Calculated properties

Formula, Space group, System, experiment, Theory, Remark, Result
Hf2WC3, P63/mmc, (10-14) surface, -, DFT-r2SCAN, -, surface energy 2.77 J/m²
beta-ZnC₂O₄, -, -, -, DFT-r2SCAN, -, density 3.50 g/cm³; energy above competing phases 81 meV/atom; cohesive energy 5.34 eV/atom
rhombohedral Y₆Pt₇Cu (101̄0), R3̄, -, -, DFT-r2SCAN, -, surface energy 1.25 J/m²
cubic ZrSiO₄, Ia3̄d, -, "ZrSiO4 (zircon, I41/amd): density 4.6 g/cm³ (natural zircon sand grains)", DFT-PBEsol, -, density 4.75 g/cm³; energy above competing phases 252 meV/atom
Tl3LuAlCl15, C2221, -, -, DFT-r2SCAN, -, formation energy -1.37 eV per atom
tetragonal ScZrNbSi₃O₁₂, I4₁md, -, -, DFT-r2SCAN, -, hole self-trapping energy 0.57 eV; depth of the self-trapped hole's level 1.57 eV
tetragonal NiZnAs (100), P4/nmm, spin polarisation off, -, DFT-r2SCAN, -, surface energy 0.93 J/m²
tetragonal Ta₆W₅SnSb, P4mm, -, -, DFT-PBEsol, -, shear modulus 62 GPa; Young's modulus 166 GPa
triclinic MgAg₇BeIn₂₃As₁₆Se₁₆, P1, -, -, HSEsol, -, theoretical band gap 0.58 eV
tetragonal TiNi₄As₂ (201), P4₂/mnm, -, -, DFT-r2SCAN, -, surface energy 1.55 J/m²
monoclinic La₂₃RuO₂₄(O₂)₁₂ (021), Pm, -, -, DFT-r2SCAN, may be polar, surface energy 0.75 J/m²
orthorhombic AlF₃, Pnma, -, "AlF3 (R-3c): bulk modulus 53.06 GPa (powder, 295 K, diamond-anvil X-ray diffraction)", DFT-r2SCAN, -, bulk modulus 65 GPa